Compound  Symmetry  Case  lab value  Functional  Remark  Result
Pd3MgO6  Cmmm  iridium on the palladium site (IrPd) (6-fold site), substituted fraction x = 1/12  -  r2SCAN+D3(BJ)-ATM  doubtful: it includes the strain energy of another functional's geometry  substitution energy -0.9 eV
MgSn2O3  Pmn2_1  -  -  HSE06+BSE  -  median energy of the optical transitions 3.607 eV
Al8Ir4V3  Pm-3m  neutral native aluminum interstitial (Al_i), pure-element reservoirs, 30-atom supercell  -  r2SCAN  -  formation energy 0.2 eV
NbAgCs2S4  Fddd  (010) surface plane, film thickness 7.0 Å  -  PET-MAD-S 1.6+D3(BJ) (machine-learned potential)  -  surface energy 0.3 J/m²
Ga5In3Se6S2  P3m1  neutral missing gallium atom (VGa) (site 5 of 5), supercell of 48 atoms  -  r2SCAN+D3(BJ)  -  mean outward shift of the defect site's first shell of neighbours -0.581 Å; largest shift of a host atom 1.180 Å
PtTe  R-3m  niobium on the platinum site (NbPt), substituted fraction x = 1/14  -  HSE06  -  density of states within about 0.4 eV of the Fermi level 0.370 states/eV per atom
Ba6NO3F2  C2/m  (010) surface plane, film thickness 11.7 Å  -  r2SCAN  -  mean distance to the nearest neighbour 2.605 Å; distance between the film's outermost nuclei 9.828 Å; shortest distance between two atoms 2.461 Å
LaNiRhSn2  P4/nmm  neutral Rh-on-Ni antisite, 30-atom cell, from the pure elements  -  MACE-MPA-0 (machine-learned potential)  -  formation energy -0.4 eV
PdPt5Fe4  P4/mmm  -  -  vdW-DF-cx  -  density of states within about 0.4 eV of the Fermi level 0.877 states/eV per atom; spin polarisation near the Fermi level -27.27 %; largest spin moment on one atom 2.998 μB
AuAlSeS  Cm  -  -  PBEsol  doubtful  electron effective mass 0.30 electron masses
Au3Ba4  R-3m  (10-11) surface plane, film thickness 9.4 Å  -  PBEsol+SOC  -  calculated band gap 0.0 eV
Al3RhMg3Si2  P-62m  (10-10) surface plane, film thickness 5.8 Å  -  r2SCAN+SOC  -  work function 4.3 eV
MgC2  P4_2/mnm  -  -  PET-MAD-S 1.6 (machine-learned potential)  -  volume 13 Å³ per atom
CuAl2-type In2Cu  -  -  -  r2SCAN+SOC  -  density of states within about 0.4 eV of the Fermi level 0.327 states/eV per atom
TlKMg2Cs2Te4  Cm  -  -  r2SCAN  -  formation energy -1.1 eV per atom
MoZr5Hf2C4N4  Fmm2  near pair  -  r2SCAN+SOC  doubtful: it includes the strain energy of another functional's geometry  interaction energy of the pair (negative for attraction) 0.531 eV
GaAlZn8  C2/m  -  -  PBEsol  -  calculated band gap 0.0 eV
NiTa6Ge2  P-62m  -  -  OFR2  -  calculated band gap 0.0 eV
AgY3Ca3S8  R-3m  neutral missing calcium atom (VCa), pure-element reservoirs, 30-atom supercell  -  MS1  doubtful: it includes the strain energy of another functional's geometry  formation energy 4.0 eV
Pb7S3SeTe3  Cm  bismuth on the lead site (BiPb) (site 4 of 7), substituted fraction x = 1/21  -  HSE06  doubtful: it includes the strain energy of another functional's geometry  substitution energy 1.2 eV
Ga3BP4  P-4m2  Si substituting for Ga (site 2 of 2), 1 in 12  -  r2SCAN  -  calculated widest gap near the Fermi level 1.032 eV; calculated gap between filled and empty levels 0.000 eV
AlAu2Ti5  I4/mmm  neutral missing gold atom (VAu), supercell of 32 atoms  -  LDA  -  density of states within about 0.4 eV of the Fermi level 1.140 states/eV per atom
NiV8  I4/mmm  (100) surface plane, film thickness 17.4 Å  -  PBEsol  doubtful: the cells may be in different spin or electronic states, so their differences needn't come from the stated change  density of states within about 0.2 eV of the Fermi level 1.278 states/eV per atom
RhTaBaO6  P312  chlorine on the oxygen site (ClO), 16.7% Cl substitution  -  PBEsol  -  net spin moment of the cell 1 μB; largest spin moment on one atom 0.490 μB
Bi2O2Te  I4/mmm  -  -  r2SCAN+D4  -  calculated gap between filled and empty levels 0.162 eV
Li2O  P4_2/mnm  (110) surface plane, film thickness 12.1 Å  bulk Li2O (Fm-3m): optical gap = 6.6 eV (optical absorption)  HSE06  -  calculated band gap 3.2 eV
Sc3As2Te  P6_3/mmc  chlorine on the tellurium site (ClTe), substituted fraction x = 1/8  -  HSE06  doubtful: it includes the strain energy of another functional's geometry  substitution energy 0.4 eV
Hg2SiS4  I-42m  (101) surface, 5.0 Å film  -  PET-OMat-S (machine-learned potential)  -  surface energy 0.1 J/m²
MnGaSi  I4/mmm  neutral O interstitial, 30-atom cell  -  r2SCAN  -  largest shift of a host atom 0.433 Å
Sn5Ag6  C2/m  neutral missing silver atom (VAg) (12-fold site), silver-rich, 33 atoms/cell  -  r2SCAN  -  formation energy 0.5 eV
CsPrS2  P63/mmc  -  -  HISS  -  largest spin moment on one atom 2.032 μB
Co2CaSiGe  I4mm  -  -  HSE06  -  density of states within about 0.4 eV of the Fermi level 0.245 states/eV per atom